At the PBE+U level, Sr3InNiO6 (strontium indium nickel oxide) (R-3c) shows a largest on-site spin moment of 1.480 μB.

According to r²SCAN, ZrSn4S8Se2 (P3m1) has a calculated band gap of 0.83 eV.

According to PBE, La2AgInSb4 (lanthanum silver indium antimonide) (P-4m2) (under 1.5 GPa pressure) has a density of states within about 0.2 eV of the Fermi energy of 0.451 states/eV per atom.

According to r²SCAN, ordered Cd0.5Zn0.5HfO3 (R3) (remark: doubtful) has a hole effective mass (harmonic mean over directions) of 1.510 m0.

According to LDA, Ni2GeNb (Pmmn) (remark: doubtful: it includes the strain energy of another functional's geometry) has a ΔHf of -0.35 eV/atom.

According to PBE, wurtzite ZnTe (P63mc) has a calculated band gap of 1.12 eV. Experiment gives ZnTe (P63mc) a band gap of 2.3 eV (nanostructure, micro-photoluminescence of single nanowires at room temperature).

At the PET-OMAD-S (machine-learned potential) level, BiSn (Fm-3m) (-1% uniaxial strain along [110]) shows an average volume per atom of 30.6 A^3/atom.

According to PET-OMat-S (machine-learned potential), Ag4Te3 (silver telluride) (R-3m) has a bulk modulus K of 57 GPa.

According to PET-MAD-S 1.6+D3(BJ) (machine-learned potential), BaCa2F6 (barium calcium fluoride) (P-3m1) (ordered P3m1 structure with 33% unlike-atom pairs) has an energy per atom referenced to the P-3m1-ordered phase with 33% unlike pairs of 0.827 meV/atom.

According to AM05, ZrMo3Fe3Sn6 intermetallic (Cmm2) has a density of states within about 0.4 eV of the Fermi energy of 0.726 states/eV per atom, a spin polarization near the Fermi level of -26.76 % and a largest on-site spin moment of 2.427 μB.

According to PBEsol, YInF6 (yttrium indium fluoride) (P4/mmm) (-1.5% biaxial strain parallel to (110)) has a strain energy of 3.668 meV/atom and a mean in-plane stress σ∥ (positive = tensile) of -2.099 GPa.

At the PBEsol level, ordered Ba0.5Sr0.5ZrO3 (Amm2) (+1% biaxial strain parallel to (001)) shows an electron effective mass m* of 0.54 m0.